Simulation summary

compound	method	unit cell dimension a [angstrom]	expt.
FeSi-type PdGa	B3LYP	5.019	a = 4.897 Å (295 K, Guinier powder X-ray diffraction)